Computed values

trigonal cesium hexachlorozirconate in P-3m1, no. 164 | vdW-DF-cx | cell volume per atom: 30 Å3/atom; vs experiment: Cs2ZrCl6 (Fm-3m): volume = 31.50 Å³/atom (diffraction)
In2GaAlP4 in I-4 | DFT-LDA | cell volume per atom: 22 Å3/atom
C15 NbCo2 in Fd-3m, +1% uniaxial strain along [111] | SevenNet-0 (machine-learned potential) | cell volume per atom: 13 Å3/atom; vs experiment: unstrained NbCo2 (Fd-3m): volume = 12.95 Å³/atom (diffraction)
tetragonal LiAg4H5 in I4/m, no. 87 | DFT (r2SCAN) | cell volume per atom: 11 Å3/atom
MoNi4 in I4/m, +1.5% biaxial strain in the (001) plane | DFT-LDA | cell volume per atom: 11 Å3/atom; vs experiment: unstrained MoNi4 (I4/m): volume = 11.66 Å³/atom (diffraction)
monoclinic Li2ThGeSe4 in P2/m, no. 10 | optB88-vdW | cell volume per atom: 24 Å3/atom
orthorhombic Ti3Mn in Immm, no. 71 | HSEsol | cell volume per atom: 15 Å3/atom
cubic PdAl2 in Fm-3m, no. 225 | DFT (PBEsol) | cell volume per atom: 17 Å3/atom
monoclinic Mg2MoWSe8 in C2, no. 5 | r²SCAN+rVV10 | cell volume per atom: 25 Å3/atom
hexagonal Ti3Ir2CoAl3 in P-62m, no. 189 | TM | cell volume per atom: 14 Å3/atom
reidite-type hafnium orthosilicate, under biaxial strain of +2.4% in the (110) plane | DFT (r2SCAN) | cell volume per atom: 10 Å3/atom; vs experiment: unstrained HfSiO4 (I41/amd): volume = 10.73 Å³/atom (diffraction)
sinoite (disilicon dinitride oxide), under biaxial strain of +1.6% in the (100) plane | r²SCAN+D3(BJ)-ATM | cell volume per atom: 12 Å3/atom; vs experiment: unstrained Si2N2O (Cmc21): volume = 11.82 Å³/atom (diffraction)
tetragonal LuMnNO in P4/mmm, no. 123 | PET-OMat-S (machine-learned potential) (remark: not the ground state) | cell volume per atom: 13 Å3/atom
trigonal TiNb3Mo2C3 in P3m1, no. 156 | MACE-MPA-0 (machine-learned potential) | cell volume per atom: 13 Å3/atom
orthorhombic Cd3SnS2Se2 in Cmmm, no. 65 | DFT (PBEsol) | cell volume per atom: 22 Å3/atom
tetragonal Ta2Sn in I4/mmm, no. 139 | r²SCAN+rVV10 | cell volume per atom: 19 Å3/atom
rhombohedral Pb2STe in R-3m, no. 166 | rMS-RPBEl | cell volume per atom: 31 Å3/atom
tetragonal SrRhGa3 in I4mm, no. 107 | SCAN | cell volume per atom: 20 Å3/atom
tetragonal Cu2InAlSe4 in I-4, no. 82 | HISS | cell volume per atom: 23 Å3/atom
Sn2SeS3 in R-3m | DFT (r2SCAN) | cell volume per atom: 25 Å3/atom
rhombohedral Mg2AsPSe6 in R3, no. 146 | r²SCAN+rVV10 | cell volume per atom: 24 Å3/atom
orthorhombic W3Mo6Mn2Cr in Imm2, no. 44 | MACE-MPA-0 (machine-learned potential) | cell volume per atom: 15 Å3/atom
Zr3SnO8 in Cm | PET-OMat-S+D3(BJ) (machine-learned potential) | cell volume per atom: 15 Å3/atom
orthorhombic HfNi2B2 in Fmmm, no. 69 | hybrid DFT (HSE06) | cell volume per atom: 10 Å3/atom